Computed values

GaN, (0001) biaxial strain, ε = -0.75% / PBEsol / unit-cell edge length a 3.158 Å / c-axis lattice parameter 5.202 Å / mass per unit volume 6.191 g cm⁻³ / average nearest-neighbor distance 1.936 Å / shortest Ga–X distance (X in the first shell) 1.936 Å / longest Ga–X distance (X = first-shell neighbor) 1.949 Å [measured: unstrained GaN (P63mc): density 6.15 g/cm³ (298 K); unstrained GaN (hexagonal, P63mc): a = 3.18, c = 5.166 Å]
Pd / PBEsol / electronic density of states near the Fermi level (within about 0.2 eV) 2.114 states/eV per atom / mean Fermi speed 2.984 10⁵ m/s / G<sub>VRH</sub> 53.19 GPa / E<sub>VRH</sub> 146.9 GPa / elastic modulus C<sub>11</sub> 248.0 GPa / elastic modulus C<sub>12</sub> 185.2 GPa [measured: shear modulus 48.3 GPa, Young's modulus 123 GPa (polycrystal, 293 K), C11 227.1 GPa (fcc, 298 K), C12 176 GPa (fcc, 298 K)]
AgInCuSn (space group #6), external pressure of 3 GPa / PBEsol / electronic density of states near the Fermi level (within about 0.2 eV) 0.337 states/eV per atom
K3NaS2O8 (space group P-3m1), at 5 GPa / PBE / V/N 14 A^3/atom [measured: K3NaS2O8 (P-3m1) at ambient pressure: volume 14.59 Å³/atom (diffraction)]
Ta<sub>3</sub>VSe<sub>10</sub> (space group #38), external pressure of 1.5 GPa / PBE / computed E<sub>g</sub> 0.2 eV
TaVWN<sub>3</sub> (space group #38), ε = +2.4% along [001], all other strain components zero / TPSS / electronic density of states near the Fermi level (within about 0.2 eV) 0.450 states/eV per atom
SnSiSSe<sub>3</sub>, two-dimensional (2D) nanosheet, constrained to the SnGeSSe<sub>3</sub> lattice / r2SCAN / average nearest-neighbor distance 2.496 Å / z<sub>max</sub> − z<sub>min</sub> of the atomic positions 3.040 Å / average nearest-neighbor distance at the 6-coordinate Si site 2.488 Å
HfNb2VC4 (space group R3m), +0.5% biaxial strain in the (0001) plane / PBE / electronic density of states near the Fermi level (within about 0.2 eV) 0.425 states/eV per atom / energy relative to the unstrained structure 0.961 meV atom⁻¹ / ⟨σ<sub>∥</sub>⟩ (tension positive) 2.778 GPa
La<sub>2</sub>YAlO<sub>6</sub> (space group #187) / MACE-MPA-0 (machine-learned potential) / V/N 15 A^3/atom
ordered Mg<sub>0.5</sub>Zn<sub>0.5</sub>O (space group #26), ε = +1.6% along [100], all other strain components zero / LDA / computed minimum direct band gap 2.000 eV [measured: Mg0.5Zn0.5O (alloy, P63mc): band gap 4.5 eV (film)]
K<sub>2</sub>Si<sub>2</sub>O<sub>5</sub> (space group #88), +2% biaxial strain parallel to (110), zero out-of-plane strain / PBE+D3 / average electron effective mass 0.51 m_0
LiAg<sub>2</sub>Al (space group #123), (001) biaxial strain, ε = +1% / WC / electronic density of states near the Fermi level (within about 0.2 eV) 0.256 states/eV per atom / mean Fermi speed 12.04 10⁵ m/s